Simulation summary

| Compound | Space group | Case | lab value | Functional | Remark | Result |
|---|---|---|---|---|---|---|
| V2MoO8 | Cmm2 | +2% biaxial strain in the (001) plane, other dimensions held | - | r2SCAN meta-GGA | - | computed Eg (direct) 1.605 eV |
| LuGa3Al2 | P-3m1 | - | - | r2SCAN meta-GGA | doubtful | direction-averaged Drude plasma frequency 4.851 eV; in-plane Drude plasma frequency 5.310 eV; direction-averaged ρλ 22.27 10⁻¹⁶ Ω m² |
| cubic Fe3PdC | Pm-3m | - | - | HISS | - | net spin moment 2.05 μB/atom |
| BaCaAg2Zn2 | P-3m1 | - | - | HSE06 hybrid DFT | - | electronic DOS in a window of about ±0.2 eV centered on the Fermi energy 0.527 states/eV per atom |
| In5GaAs6 | P-4m2 | - | - | r2SCAN meta-GGA | without LO-TO splitting | ω_max(Γ) 247 1/cm |
| hexagonal ZrWSe2Te2 | P-6m2 | - | - | SOGGA | doubtful: it includes the strain energy of another functional's geometry | ΔHf -0.53 eV per atom |
| tetragonal SrPd2SiSb | I4mm | - | - | rev-vdW-DF2 | - | electronic DOS in a window of about ±0.2 eV centered on the Fermi energy 0.511 states/eV per atom |
| trigonal TiP2O6F2 | P-3m1 | +1.5% biaxial strain in the (0001) plane, other dimensions held | - | HSE06+D3 | - | softest optical mode frequency at q = 0 (negative if unstable) 59.07 1/cm |
| akimotoite (MgSiO3) | - | +0.75% uniaxial strain along [1-100] | unstrained MgSiO3 (R-3): volume = 8.75 Å³/atom (diffraction) | PET-MAD-S 1.6 (machine-learned potential) | - | mean atomic volume 8.8 A^3/atom |
| cubic TiAgCuSn | F-43m | on the lattice of TiRhCuSn | - | SCAN | doubtful | net spin moment 0.00 μB/atom |
| orthorhombic La4Pd2Zn3Ag3 | Fmm2 | - | - | HSE06 hybrid DFT | - | ΔHf -0.54 eV per atom |
| Pt3Al | Pm-3m | - | - | optB86b-vdW | without LO-TO splitting | ω_max(Γ) 214 1/cm |